Al1 Ga1 N2 (space group P-4m2, tetragonal), +0.8% biaxial strain in the (001) plane by QSGW (remark: doubtful: the differences between the cells may be largely numerical noise or rounding) → theoretical bandgap 4.90 eV
Rb2LiAlF6 (space group P-3m1) by PET-MAD-S 1.6 (machine-learned potential) → elastic stiffness c44 5.65 GPa, Hill-averaged Poisson ratio 0.309
S2 Se3 Te1 Ti3 (space group P3m1, trigonal) by rVV10 → minimum optical phonon frequency ω_min at the Γ point (imaginary modes negative) 23.08 1/cm
O3 Sc2 (space group Immm, orthorhombic) by HSE06 hybrid DFT → theoretical bandgap 5.06 eV [observed: O3 Sc2 (Ia-3): optical gap 5.65 eV (polycrystal, Tauc analysis of the UV absorption edge)]
Al2 As1 In1 Sb2 (space group P3m1, trigonal) by r2SCAN+SOC → theoretical bandgap 0.00 eV
Ag2HgSiSeTe3 (space group Cm) by DFT-LDA → atomic volume 28.6 Å³/atom
Ga1 O3 Si1 (space group P-31m, trigonal) by BEEF-vdW → elastic stiffness c13 62.44 GPa, elastic stiffness c33 197.7 GPa, elastic stiffness c44 44.40 GPa, Hill-averaged Poisson ratio 0.272, polycrystalline longitudinal sound velocity 7.649 km/s, polycrystalline transverse sound velocity 4.278 km/s
Cr2Rh (space group Fd-3m) by r2SCAN meta-GGA → compression modulus 277 GPa
SrPt3Sn2 (space group P6/mmm) by DFT (PBEsol) → compression modulus 117 GPa
Ag1 Cd2 Fe1 (space group P4/mmm, tetragonal), +2% biaxial strain in the (001) plane by DFT (PBEsol) → atomic volume 16.8 Å³/atom
Ba2OsBiO6 (space group R-3) by DFT (PBEsol) (remark: not the ground state) → net spin moment 0.30 Bohr magnetons per atom
Ge5 Si1 (space group Imm2, orthorhombic) by GFN1-xTB (tight binding) → minimum optical phonon frequency ω_min at the Γ point (imaginary modes negative) 66.88 1/cm
B3 P2 Sb1 (space group Imm2, orthorhombic) by r2SCAN meta-GGA → Γ-point frequency of the computational cell's topmost phonon branch 787.0 1/cm
F3 P1 (space group Ama2, orthorhombic) by HSE06+D3(BJ) → theoretical E_g (direct) 7.465 eV
InAl3PSb3 (space group R3m) by DFT (PBEsol) → polycrystalline transverse sound velocity 2.571 km/s, Debye temperature (elastic) 281.1 K
Cs1 O2 Rb1 (space group Imm2, orthorhombic) by MS-PBEl → theoretical bandgap 2.32 eV
Al2 As1 Cu1 Te2 (space group I-4m2, tetragonal) by DFT (PBEsol) → compression modulus 62 GPa
Al2 As1 In2 P3 (space group P-4m2, tetragonal) by PBE0 → theoretical E_g (direct) 2.983 eV
MgZn3SSe3 (space group Pmm2) by DFT (PBEsol) → ΔE_f -0.82 eV atom⁻¹
Cs1 Li4 P2 Rb1 (space group Pmm2, orthorhombic) by r2SCAN meta-GGA → Γ-point frequency of the computational cell's topmost phonon branch 470.1 1/cm
PbMg4Se5 (space group Imm2), on the lattice of PbCd4Se5 by r2SCAN meta-GGA → low-frequency dielectric constant 8.6
Cu1 Pt1 Rh2 (space group I4/mmm, tetragonal) by HSE06 hybrid DFT → average band velocity magnitude at E_F 3.600 10⁵ m/s
O8 P2 Sr1 Zr1 (space group C2/m, monoclinic) by SOGGA → m_e* 1.77 mₑ
Al1 Lu1 O1 Y2 (space group P4/mmm, tetragonal) by r2SCAN meta-GGA → calculated density 6.416 g/cc, average nearest-neighbor distance 2.515 Å, avg. distance from Y to its 2 NNs 2.375 Å, avg. distance from Lu to its 2 NNs 2.270 Å
Ni1 O3 Zr1 (space group R-3, rhombohedral), +1.5% biaxial strain in the (10-10) plane, other dimensions held by rigid-ion Morse (force field) → minimum optical phonon frequency ω_min at the Γ point (imaginary modes negative) 130.2 1/cm
Al2 As2 In1 N1 (space group Cm, monoclinic) by HSE06 hybrid DFT → compression modulus 91 GPa
Cd1 Cu2 Ge1 Se3 Te1 (space group Cm, monoclinic), on the lattice of MgCu2GeTeSe3 by r2SCAN meta-GGA (remark: without LO-TO splitting) → highest-frequency Γ mode without LO–TO splitting 260 1/cm
Mg2 N3 V1 (space group C2/c, monoclinic) by PET-MAD-S 1.6+D3(BJ) (machine-learned potential) → ΔE_f -1.21 eV atom⁻¹
Ag1 Au1 In1 (space group P4/nmm, tetragonal) by r2SCAN meta-GGA → atomic volume 19.3 Å³/atom
TiTaWAl (space group F-43m) by rSCAN (remark: doubtful) → average band velocity magnitude at E_F 1.873 10⁵ m/s
HfNb2S6 (space group P-31m) by r2SCAN+D3(BJ) → atomic volume 20.1 Å³/atom
Cu3 S3 Ta1 Te1 (space group R3m, rhombohedral), +3.38% shear strain between [0001] and [1-100] by r2SCAN meta-GGA → minimum optical phonon frequency ω_min at the Γ point (imaginary modes negative) 78.77 1/cm